Simulation summary

We ran HSE06 on PbSiN₂ in I-42d and found that its lowest ω_opt(Γ) (< 0 if imaginary) is -202.2 1/cm. When ZnO in P63mc is calculated with PBEsol, the ΔH_f is -1.5 eV atom⁻¹. In the lab, ZnO (wurtzite, P63mc) shows a formation enthalpy of -83.2 kcal/mol. When bismuth indium sulfide (Bi₃InS₆) in R3m ((0001) in-plane biaxial strain of +1.5%) is calculated with r2SCAN+D3(BJ), the strain energy is 3.856 meV atom⁻¹ and the average in-plane normal stress (+ tensile, − compressive) is 1.617 GPa. We ran BEEF-vdW on Zr2RuSi2 in Immm and found that its ΔH_f is -0.9 eV atom⁻¹. We ran LDA on MgHg₃Zn₂S₂Se₄ in P1 and found that its average volume per atom is 24 A^3/atom. We ran N12 on ordered Zn₀.₂₅Cd₀.₂₅Hg₀.₅Se₀.₂₅Te₀.₇₅ in Pmm2 and found that its bulk elastic modulus is 41 GPa. We ran PBEsol on barium strontium molybdenum oxide (Ba₂SrMoO₆) in Fm-3m and found that its average volume per atom is 16 A^3/atom. We ran PBEsol on BaAuGe in P-6m2 (remark: without LO-TO splitting) and found that its ω_max(Γ) is 178 1/cm. When Sr2RuH6 in Fm-3m is calculated with r2SCAN, the average high-frequency dielectric constant is 4.002, the long-wavelength index of refraction (isotropic average) is 2.001 and the extraordinary minus ordinary refractive index is 0.000. We ran HSE06 on Ag2HgCl3I in P1 and found that its computed electronic band gap is 2.6 eV. We ran WC on Na2Pt2P2S7O in Cm (remark: doubtful) and found that its effective mass of electrons is 0.40 m_e. We ran r2SCAN on potassium gold cobalt oxide (K₂AuCoO₄) in Pm and found that its maximum site-projected spin moment is 1.627 μB. When B1 CdO is calculated with HSE06+D3(BJ), the average volume per atom is 13 A^3/atom. In experiments on it, the volume is 12.94 Å³/atom (diffraction). We ran PET-MAD-S 1.6 (machine-learned potential) on ordered SrMgAuSi₁.₅Ge₀.₅ in C2 and found that its average volume per atom is 21 A^3/atom. We ran r2SCAN on MgAl3 in Fmmm and found that its average volume per atom is 17 A^3/atom. When AlGeP in P3m1 is calculated with HSE06, the computed electronic band gap is 1.3 eV. When ordered LiBa₀.₅Ca₀.₅As in P-3m1 is calculated with PBEsol, the harmonic average of the effective mass of holes over crystal directions is 0.175 m_e, the VRH shear modulus G is 33.14 GPa, the VRH Young's modulus is 79.20 GPa, the c11 is 94.07 GPa and the c12 is 19.07 GPa. When intermetallic V₆PtZn in Pm-3 is calculated with PBEsol, the ν_VRH is 0.296, the longitudinal sound speed in the polycrystalline material is 6.227 km/s, the transverse elastic wave velocity in the polycrystal is 3.352 km/s and the Debye temperature (elastic) is 471.1 K. We ran PBEsol on rocksalt ScSe (biaxially strained by +2% in the (001) plane, cell otherwise fixed) and found that its DOS within ~0.2 eV of E_F is 0.631 states/eV per atom, its Fermi-surface average of v_F is 6.346 10⁵ m/s, its strain energy is 11.57 meV atom⁻¹ and its average in-plane normal stress (+ tensile, − compressive) is 4.406 GPa. We ran PBEsol on SrAg₂SiS₄ in I222 (remark: doubtful) and found that its ε(0) is 13. We ran HSE06 on intermetallic MgZrCo₄ in F-43m (remark: doubtful: the run may have ended in a false, metastable or unconverged electronic or spin state) and found that its lowest ω_opt(Γ) (< 0 if imaginary) is -491.3 1/cm. We ran PBEsol on Pd and found that its dimensionless electron–phonon coupling λ_el-ph is 0.340 and its electronic mean free path at T = 300 K is 7.550 nm. When Cs₂HgPo₂ in C2/m is calculated with HSE06, the computed electronic band gap is 1.5 eV. We ran PBEsol on intermetallic Ta₂Al in P6₃/mmc and found that its average volume per atom is 17 A^3/atom. We ran HISS on intermetallic TiTa₂Nb₃ in P4/mmm (uniaxial [110] strain of +3%) (remark: doubtful: it relaxed to a cell whose proportions differ from the given one's by over 8%) and found that its lowest ω_opt(Γ) (< 0 if imaginary) is 55.27 1/cm. When hafnium niobium oxide (HfNb₂O₇) in Pa-3 (under an applied pressure of 2 GPa) is calculated with HSE06, the computed E_g^dir is 5.385 eV. We ran PBEsol on Nb4VCrC2N4 in Cm (-1.5% biaxial strain in the (100) plane) and found that its average volume per atom is 10 A^3/atom. When silver strontium iodide (Ag₂SrI₄) in C2/m is calculated with r2SCAN, the average volume per atom is 40 A^3/atom. We ran TPSS on ordered Mg₀.₈Cd₀.₂Te in I-4m2 and found that its average volume per atom is 35 A^3/atom. We ran PBEsol on intermetallic Co₂WAl in P4/mmm and found that its ΔH_f is -0.3 eV atom⁻¹. When Ti₂CSi MAX phase is calculated with revTPSS (remark: doubtful: it includes the strain energy of another functional's geometry), the ΔH_f is -0.9 eV atom⁻¹. When intermetallic Ag₃Pt₄Zn in I4/mmm is calculated with PBEsol, the lowest ω_opt(Γ) (< 0 if imaginary) is 67.39 1/cm.